Calculated properties

* Al4NP2Sb (space group P1): TASK density of states within about 0.4 eV of the Fermi energy 0.084 states/eV per atom
* Ti₂PbSiO₆ (space group Fm-3m), at a pressure of 8 GPa: DD-r2SCANH calculated energy band gap 2.55 eV
* orpiment (As₂S₃), under uniaxial strain of -3.6% in the [001] direction: r2SCAN+D3(BJ) cell parameter a 4.386 Å, unit-cell parameter b 9.722 Å, lattice constant c 11.74 Å, volumetric mass density 3.465 g/cm³, average nearest-neighbor distance ⟨dNN⟩ 2.258 Å, shortest center-to-vertex distance in the S coordination polyhedron 2.251 Å; vs expt.: As2S3 (monoclinic layered orpiment, P21/c): a = 4.22, b = 9.57, c = 11.46 Å (powder XRD, on the paper's own axes); unstrained As2S3 (monoclinic, P21/c): density 3.43 g/cm³
* Ag₃Ba₂YO₆ (space group P4/mmm), at a pressure of 12 GPa: MACE-MPA-0 (machine-learned potential) mean atomic volume 15.7 Å³ per atom
* GaIn₅P₄Sb₂ (space group Pmm2), ε_biax = -1.6% in the (010) plane: r2SCAN E_strained − E_unstrained 5.480 meV atom⁻¹, average in-plane stress (tensile positive) -1.980 GPa
* C₂₀H₂₀F₆O₄PS₁₂ (space group P-1): r2SCAN+D3(BJ) mean atomic volume 11.7 Å³ per atom; vs expt.: volume 12.20 Å³/atom (293 K, diffraction)
* Al₃Ag₂IrHf₃ (space group P-62m), at a pressure of 12 GPa: PBEsol mean atomic volume 16.3 Å³ per atom
* Sn₄PdCa (space group Cmcm): r2SCAN volumetric mass density 6.866 g/cm³, average nearest-neighbor distance ⟨dNN⟩ 2.891 Å, cell parameter a 4.475 Å, unit-cell parameter b 17.77 Å, lattice constant c 7.559 Å, average first-shell bond length around the Sn site 3.209 Å
* InPtU (space group P-62m), ε_biax = +3% in the (10-10) plane: PBEsol density of states within about 0.2 eV of the Fermi energy 2.191 states/eV per atom, spin polarization P close to the Fermi level 76.01 %, maximum atom-resolved spin moment 1.975 Bohr magnetons, E_strained − E_unstrained 18.49 meV atom⁻¹, average in-plane stress (tensile positive) 4.362 GPa
* C13H10N4S5 (space group C2), at 1 GPa: HSE06+D3(BJ) calculated direct gap Eg,dir 1.053 eV
* Cu₄Fe₃ (space group R3): HSE06 density of states within about 0.2 eV of the Fermi energy 0.306 states/eV per atom, spin polarization P close to the Fermi level -28.50 %, maximum atom-resolved spin moment 3.186 Bohr magnetons
* InZnPt₂Mg₂ (space group P-4m2): HSE06 minimum optical phonon frequency ω_min at the Γ point (imaginary modes negative) 71.42 cm⁻¹